* Nb2Co3Ag (R-3m), -0.5% uniaxial strain along [1-100]: MACE-MPA-0 (machine-learned potential) energy relative to the unstrained cell 0.191 meV/atom, uniaxial stress, positive in tension -0.878 GPa
* rhombohedral Hf$_3$Al$_4$C$_6$ (R-3m), +0.75% equibiaxial strain in (0001): GGA-PBEsol energy relative to the unstrained cell 2.044 meV/atom, mean in-plane stress, positive in tension 3.651 GPa
* B2 AlNi (Pm-3m), 8 GPa: GGA-PBE density of states within about 0.2 eV of the Fermi level 0.394 states/eV per atom, mean Fermi velocity 7.575 10⁵ m/s
* PbZnNCl (P3m1): PBE+D3(BJ) lowest optical phonon at the zone centre (negative if imaginary) 39.02 cm⁻¹
* trigonal VMnSb$_2$ (P-3m1): PET-OMat-S (machine-learned potential) volume 20.5 Å³/atom
* monoclinic SnPbAg$_2$S$_4$ (C2/m), -0.8% [100] uniaxial strain: PET-MAD-S 1.6 (machine-learned potential) energy relative to the unstrained cell 0.219 meV/atom, uniaxial stress, positive in tension -0.413 GPa
* tetragonal Ni$_3$Co$_3$FeMn (P4mm), +3% [001] uniaxial strain: CHGNet 0.3.0 (machine-learned potential) energy relative to the unstrained cell 1.608 meV/atom, uniaxial stress, positive in tension 1.465 GPa
* hcp Cu, P-3m1 before relaxation: r²SCAN+D3(BJ) computed band gap 0.00 eV [observed: Cu (Fm-3m): band gap = 0 eV (a metal, no gap)]
* orthorhombic Zr$_2$SrBaO$_6$ (Imm2), 16 GPa: r²SCAN+rVV10 volume 13.2 Å³/atom
* cubic NbTaK$_2$O$_6$ (Fm-3m), -0.8% equibiaxial strain in (001): GGA-PBE density 5.785 g/cm³, mean distance to the nearest neighbour 2.163 Å, shortest distance from K to its first shell of neighbours 2.822 Å, longest distance from K to its first shell of neighbours 2.838 Å, strain normal to the (001) plane 0.306 %
* orthorhombic MoTiN$_2$ (Pmm2), +2% equibiaxial strain in (100): GGA-PBEsol volume 9.9 Å³/atom
* trigonal ordered MoS$_{1.5}$Te$_{0.5}$ (P-3m1), 5% unlike-species pairs, P3m1 ordering: MACE-MPA-0+D3(BJ) (machine-learned potential) energy relative to the P3m1 order with 20% unlike pairs 1.736 meV/atom
* monoclinic NbWTe4 (Cm): RPBE computed band gap 0.00 eV
* VHfS$_4$, two-dimensional crystal, +2% in-plane biaxial strain: MS2 work function 6.23 eV
* tetragonal ordered Ge$_{0.5}$Si$_{0.5}$O$_2$ (I-4): MACE-MPA-0 (machine-learned potential) volume 16.3 Å³/atom
* α-InCuSe$_2$, (001)-plane biaxial strain: +1%, cell clamped out of plane: GGA-PBEsol computed band gap 0.00 eV [observed: unstrained InCuSe2 (chalcopyrite, I-42d): band gap = 1.04 eV (300 K)]